Computed values

Ga3P2As in Imm2, +2.4% uniaxial strain along [001]
functional: PBEsol+SOC
CBM effective mass: 0.06 m_0

Al₂NP in P6̄m2
functional: rVV10
remark: without LO-TO splitting
maximum zone-center phonon frequency (no LO-TO splitting): 711 cm^-1

ordered Mg₀.₂Cd₀.₈Te in Imm2, +2.4% biaxial strain in the (010) plane
functional: MACE-MPA-0 (machine-learned potential)
strain energy Es: 7.429 meV per atom
mean in-plane normal stress in the tension-positive convention: 1.367 GPa

Cd₄S₆Si in Cc, +3% shear strain between [010] and [001]
functional: PBE+D4
harmonic mean of the directional hole effective masses: 1.470 m_0

Al₂BrP in R3̄m, at 1 GPa
functional: LDA
near-Fermi-level density of states (DOS, window half-width ≈ 0.2 eV): 0.433 states/eV per atom

Cr₃Si₄Ta in R3
functional: revPBE
atomic volume: 13.3 Å³ per atom

Co2Fe3 in R-3m
functional: MACE-MPA-0 (machine-learned potential)
atomic volume: 11.7 Å³ per atom

Sn3ZnO4 in Cm
functional: PBE
theoretical E_gap: 1.14 eV

Cs2PdI6 in I4/mmm
functional: r2SCAN+rVV10
ΔEf: -1.19 eV atom⁻¹

N₆Ti₅Zr in C2/m, -3% biaxial strain in the (001) plane, other dimensions held
functional: PET-OMat-S (machine-learned potential)
strain energy Es: 40.68 meV per atom
mean in-plane normal stress in the tension-positive convention: -23.63 GPa

CoGe₂Ni₃Si₂ in P4mm
functional: PBEsol
atomic volume: 11.9 Å³ per atom

Ag3PbP7 in P21/m
functional: PET-OMat-S (machine-learned potential)
ΔEf: -0.03 eV atom⁻¹

ordered Ti₀.₅Zr₀.₅O₂ in P4̄m2
functional: PBEsol
ΔEf: -3.22 eV atom⁻¹
experimental value: ZrTiO4 (alloy, Pbcn): formation enthalpy -2024 kJ/mol (298 K, oxide-melt solution calorimetry)

AsGePt in F4̄3m
functional: PBE
remark: without LO-TO splitting
maximum zone-center phonon frequency (no LO-TO splitting): 153 cm^-1

ordered InP₀.₅As₀.₅ in Pmn2₁
functional: revPBE+D3(BJ)
remark: doubtful: the gap is so narrow that the bands may be inverted
CBM effective mass: 0.03 m_0

InZnSiN3 in Cc, +1.2% biaxial strain in the (001) plane
functional: GW (G₀W₀@PBE)
theoretical E_gap: 2.57 eV

indium monosulfide (InS), freestanding sheet
functional: PBEsol
ionization potential (IP): 6.40 eV

Cd₅SSe₅Zn in Pm
functional: Stillinger-Weber (force field)
atomic volume: 26.3 Å³ per atom

AgCl₄In in C2/m
functional: HSE06
theoretical E_gap: 3.25 eV

LaNaO₆Sn₂ in Pmm2
functional: MACE-MPA-0 (machine-learned potential)
B0: 145 GPa

Hf4Co7Ge6 in Im-3m, at 7.5 GPa
functional: PBEsol
remark: doubtful: the average over energy may be far from the value at the Fermi level itself, and can even change the other way
near-Fermi-level density of states (DOS, window half-width ≈ 0.4 eV): 0.428 states/eV per atom

HfO₄V in I4₁md
functional: SevenNet-l3i5 (machine-learned potential)
remark: without LO-TO splitting
maximum zone-center phonon frequency (no LO-TO splitting): 797 cm^-1

Ba2ZrTiO6 in P4/mmm
functional: revPBE
theoretical direct gap Eg,dir: 2.288 eV

Co₂Fe₂Ge₂Nd in Pnnm
functional: PBE
remark: 4f levels left out
theoretical Eg sampled on the k-grid (possibly larger than the full-zone gap, set to 0 when less than 0.1 eV): 0.00 eV